Computed values

Crystal; Space group; Case; experiment; Functional; Remark; ω_max(Γ) [1/cm]
triclinic F5 N2 P1; P1, triclinic; P = 3 GPa; -; r2SCAN+D3(BJ); "doubtful; without LO-TO splitting"; 2422
tetragonal As1 Cd1 La1 O1; P4/nmm, tetragonal; -; -; DFT-LDA; without LO-TO splitting; 410
BN; F-43m; +2.25% shear strain between [110] and [001]; unstrained BN (zinc blende, F-43m): highest zone-centre phonon = 1055 cm⁻¹ (UV Raman); non-SCC DFTB (tight binding); without LO-TO splitting; 925
2H-WSe2; P63/mmc, hexagonal; +4.5% shear deformation between [11-20] and [0001]; unstrained WSe2 (P63/mmc): highest zone-centre phonon = 310 cm⁻¹ (resonant Raman scattering); rVV10; without LO-TO splitting; 290
tetragonal ordered K0.25Rb0.75AgSe; I4mm, tetragonal; -; -; HSE; without LO-TO splitting; 137
monoclinic ordered Ga0.5Al0.5As0.75Sb0.25; C2, monoclinic; -1% biaxial strain parallel to (001); -; GGA-PBEsol; without LO-TO splitting; 354
monoclinic ordered Mg0.25Zn0.75S0.25Se0.75; Cm, monoclinic; -; -; PET-OMat-S (machine-learned potential); without LO-TO splitting; 323
cubic Hf3 Rh1; Fm-3m, cubic; lattice fixed to that of Nb3Rh; -; PET-OMat-S (machine-learned potential); without LO-TO splitting; 161
rock-salt BaO; -; -; highest zone-centre phonon = 146 cm⁻¹ (infrared TO mode); r²SCAN; without LO-TO splitting; 104
L12 Pt3Sn; Pm-3m; -; -; rev-vdW-DF2; without LO-TO splitting; 166
tetragonal O4 Si1 W1; I41md, tetragonal; -; -; r²SCAN; without LO-TO splitting; 933
rhombohedral As3 Bi2 Ga1 In4; R3m, rhombohedral; -; -; GGA-PBEsol; without LO-TO splitting; 234
monoclinic ordered SnSe0.75S0.25; Cm, monoclinic; -; -; r²SCAN; without LO-TO splitting; 274
Au5In; P-62m; -; -; SevenNet-0 (machine-learned potential); "doubtful: it relaxed to a cell whose proportions differ from the given one's by over 8%; without LO-TO splitting"; 108
MgZrAuZn; F-43m; on the lattice of MgZrAuAg; -; HSE; without LO-TO splitting; 232
tetragonal Ga1 Ni1 Pd1; P4/nmm, tetragonal; -; -; HSE; without LO-TO splitting; 281